compound	symmetry	functional	remark	atomic volume [Å^3/atom]	observed
Al₃PtW₂	R-3m	HSE06	-	14.6	-
ZnCd5Be2S4Te4	Cm	HSE06	-	26.2	-
B₄C₂Co₃RhY₂	C222	SevenNet-0 (machine-learned potential)	-	11.2	-
BiIn₄S₈Sb₃	R-3m	MACE-MPA-0 (machine-learned potential)	-	25.6	-
Ba₂InTe₄	P2₁/m	PET-OMAD-S (machine-learned potential)	-	36.7	-
BiLiNa₂O₄	Fmmm	PBEsol	doubtful: it relaxed to a cell whose proportions differ from the given one's by over 8%	12.8	-
Sc5CuSe2S6	R3m	HSE06	-	22.0	-
Cu₂GaPdZr₈	P422	r2SCAN	-	19.7	-
IrLu₆O₁₂	R-3	MACE-MPA-0+D3(BJ) (machine-learned potential)	-	12.6	-
BeLiN	P2₁/c	r²SCAN+D3(BJ)-ATM	-	8.3	volume 8.58 Å³/atom (diffraction)
As₈CdHgZn₂	C222	PBEsol	-	22.9	-
MoN₃Y	Pmc2₁	PBEsol	-	12.7	-